wurtzite CdTe by Stillinger-Weber (force field) (remark: without LO-TO splitting) → highest Γ-point phonon frequency 204 cm^-1; vs expt.: CdTe (F-43m): highest zone-centre phonon 141 cm⁻¹ (Raman scattering)